DFT results

* RbSnF3 (Pnma): the Bethe-Salpeter equation (on r²SCAN's bands) binding energy of the lowest singlet exciton by the Bethe-Salpeter equation 1.181 eV, height of the first bright exciton above the lowest singlet 102 meV, separation of the lowest singlet from the first that isn't dark 102 meV, total oscillator strength of the first bright exciton 3.67 per nm³, best-polarised oscillator strength of the first bright exciton 11.0 per nm³, height of the lowest singlet exciton above the lowest triplet 1055.1 meV
* TlBO₂ (P2₁): r²SCAN+rVV10 density 6.32 g/cm³, energy above competing phases 52 meV/atom, cohesive energy 5.52 eV/atom
* BPO₄ (P2/c): r2SCAN volume 9.8 Å³/atom; vs measured: BPO4 (P3121): volume = 9.48 Å³/atom (diffraction)
* Hf4ZnP (I422): phonons alone in PBEsol, at 300 K mean free path of electrons at 300 K 2.9 nm